First-principles data

When Ta₂Au [C2/m] is calculated with PET-OMat-S (machine-learned potential), the G_VRH is 48.07 GPa, the polycrystalline Young's modulus (Hill) is 132.0 GPa, the VRH Poisson's ratio is 0.373, the aggregate compressional wave velocity VP is 3.720 km s⁻¹, the transverse sound velocity vt of the polycrystalline aggregate is 1.673 km s⁻¹ and the Debye temperature from elastic constants is 214.3 K.
When IrFeZn₆ [Pmm2] is calculated with DFT-PBEsol (remark: not the ground state; without LO-TO splitting), the maximum zone-center phonon frequency (no LO-TO splitting) is 247 cm^-1.
When NbTiW₄CN₅ [Pm] is calculated with DFT-r2SCAN, the ΔHf is -0.76 eV atom⁻¹.
When Rh₃Ni₃Ru₂Al₈ [P4/mmm] is calculated with DFT-r2SCAN, the ΔHf is -0.90 eV atom⁻¹.
When CuGaS2 (I-42d) is measured, the density is 4.35 g/cm³ (gallite, calculated from X-ray cell) and a = 5.36 Å (298 K). When chalcopyrite CuGaS₂ is calculated with DFT-PBEsol, the crystal density is 4.482 g/cc, the mean nearest-neighbour distance is 2.276 Å, the lattice constant a is 5.283 Å, the unit-cell parameter c is 10.48 Å and the mean distance between the copper site and the 4 closest atoms is 2.270 Å.
When PbAg₂S₂ [I4₁/amd] is calculated with DFT-PBEsol, the ΔHf is -0.20 eV atom⁻¹.
When Cu₂InSn [Amm2] is calculated with MS1, the D(E) averaged from about 0.2 eV below to about 0.2 eV above EF is 0.296 states/eV per atom and the ⟨vF⟩ is 11.94 10⁵ m/s.
We ran optB88-vdW on Sr2Pt4SnGeSi2 [P-4m2] (at 16 GPa) and found that its D(E) averaged from about 0.2 eV below to about 0.2 eV above EF is 0.389 states/eV per atom.
When V8CrMo3 [C2/m] (+1.5% biaxial strain in the (100) plane) is calculated with DFT-r2SCAN, the mean atomic volume is 13.8 Å³ per atom.
In experiments on SrZnF4 (I41/a), the volume is 14.42 Å³/atom (diffraction). We ran CHGNet 0.3.0 (machine-learned potential) on SrZnF₄ [I4₁/a] and found that its mean atomic volume is 15.0 Å³ per atom.
We ran r²SCAN+SOC on MoAs [Cmcm] (on the lattice of NbAs) and found that its calculated energy gap is 0.00 eV.
We ran MS2 on NbCo₃Ge₂ [P6₃/mmc] and found that its magnetic moment per atom is 0.06 μ_B/atom.
We ran DFT-PBEsol on FeCoPd₄Cu₁₀ [C2/m] and found that its Cu-site bond distance averaged over the first neighbor shell is 2.540 Å.
Experiment gives Bi2WO6 (Pca21) a volume of 13.55 Å³/atom (diffraction). When Bi₂WO₆ [Aea2] is calculated with DFT-r2SCAN, the mean atomic volume is 14.0 Å³ per atom.
We ran PET-OMat-S (machine-learned potential) on YVO₄ [I4₁/amd] (-2% biaxial strain in the (100) plane) and found that its strain energy Es is 10.87 meV per atom and its average in-plane normal stress (+ tensile, − compressive) is -6.633 GPa.
We ran revTPSS on KBiTi₂O₆ [R3] (remark: doubtful: it includes the strain energy of another functional's geometry) and found that its ΔHf is -2.41 eV atom⁻¹.